Computed values

compound  symmetry  case  experiment  functional  remark  volume [Å³ per atom]
NbSiCSn  #160  -  -  rev-vdW-DF2  -  16.8
Sr₃VRhO₆  #167  -  -  PBE+U  -  13.7
Mn  Fm-3m  -  Mn (I-43m): volume 12.21 Å³/atom (298 K, diffraction)  DFT-PBE  doubtful  10.8
rock-salt InP  Fm-3m  -  InP (F-43m): volume 25.41 Å³/atom (diffraction)  DFT (LDA)  -  20.0
aluminum antimonide  -  -  volume 28.86 Å³/atom (diffraction)  DFT-PBEsol  doubtful  29.1
SbSBr  Pnma  -  volume 26.75 Å³/atom (diffraction)  PBE+D3(BJ)  -  26.1
InNa₃O₂  #47  -  -  DFT-r2SCAN  -  17.0
HfZrW₂Cr₂  #44  uniaxially strained by +1.6% along [010]  -  DFT-PBEsol  -  16.3
α-quartz SiO2  P3121  at 5 GPa  SiO2 (P3221) at ambient pressure: volume 12.55 Å³/atom (diffraction)  DFT-PBE  -  11.9
NaMo₆Se₈  #148  under an applied pressure of 8 GPa  NaMo6Se8 (R-3) at ambient pressure: volume 20.66 Å³/atom (300 K, diffraction)  r2SCAN+rVV10  -  18.7
Cd₃F₂Br₂Cl₂  #69  uniaxially strained by -1% along [001]  -  CHGNet 0.3.0 (machine-learned potential)  -  30.0
Cd₅Se₄Te  #119  -  -  DFT-PBEsol  -  29.4